DFT results

PBE gives AgAuCd₂Bi₂ (space group R3m) ((0001)-plane biaxial strain: +1%, cell clamped out of plane) a mean distance to the nearest neighbour of 2.965 Å, a shortest distance from Au to its first shell of neighbours of 2.959 Å and a longest distance from Au to its first shell of neighbours of 2.979 Å.

PET-OMat-S (machine-learned potential) predicts that TiTaO₄ (space group P-4m2) (P = 4 GPa) has a volume of 10.2 Å³ per atom.

PBE predicts that BaPbSn₂O₆ (space group P4/mmm) ((001)-plane biaxial strain: +1.6%, cell clamped out of plane) has a mean electron mass of 0.18 electron masses.

MACE-MPA-0 (machine-learned potential) predicts that CuNi₂O₄ (space group Fd-3m) (biaxially strained by +1.6% in the (001) plane) has an energy relative to the unstrained cell of 1.607 meV/atom and a mean in-plane stress, positive in tension of 1.526 GPa.

PBE predicts that wurtzite CdTe (space group P6₃mc) has a volume of 35.9 Å³ per atom. Experimentally, CdTe (F-43m) has a volume of 34.01 Å³/atom (diffraction).

PBE+D2 gives a two-dimensional crystal of SnI₂ (remark: doubtful: it includes the strain energy of another functional's geometry) an energy of formation of -0.75 eV per atom.

PBE predicts that InGaZnO₄ (space group R3m) (biaxially strained by +0.8% in the (0001) plane) has an energy relative to the unstrained cell of 1.166 meV/atom and a mean in-plane stress, positive in tension of 1.914 GPa.

PBEsol predicts that Nb₃Co₃Ge₂Si (space group P-62m) has a density of states within about 0.2 eV of the Fermi level of 0.771 states/eV per atom, a spin polarisation near the Fermi level of 0.25 % and a largest spin moment on one atom of 0.413 μB.

r2SCAN predicts that Al₂NP (space group R3m) has a lattice constant a of 3.461 Å, a lattice constant c of 17.37 Å, a density of 2.734 g/cm³, a mean distance to the nearest neighbour of 2.027 Å, a shortest distance from Al to its first shell of neighbours of 1.897 Å and a longest distance from Al to its first shell of neighbours of 2.067 Å.

PBEsol gives SnGeSiO6 (space group P2) an energy of formation of -1.91 eV per atom.

PET-OMat-S (machine-learned potential) predicts that WMoCo6 (space group P-6m2) (-0.8% biaxial strain in the (11-20) plane) has an energy relative to the unstrained cell of 2.229 meV/atom and a mean in-plane stress, positive in tension of -3.911 GPa.

LDA gives PbZnSe₂ (space group R-3m) (remark: without LO-TO splitting) a top optical phonon of 224 cm⁻¹.

PBE+D3 predicts that ordered In₀.₅Ga₀.₅As (space group P1) (remark: doubtful: it includes the strain energy of another functional's geometry) has an energy of formation of -0.28 eV per atom.

PBEsol predicts that ordered PbGe₀.₅Sn₀.₅ (space group P3m1) has a volume of 32.5 Å³ per atom.

LDA predicts that CdO (space group Fm-3m) (P = 16 GPa) has a density of states within about 0.2 eV of the Fermi level of 0.030 states/eV per atom.

SCAN gives Ta2WMoSi8 (space group Cmm2) an energy of formation of -0.35 eV per atom.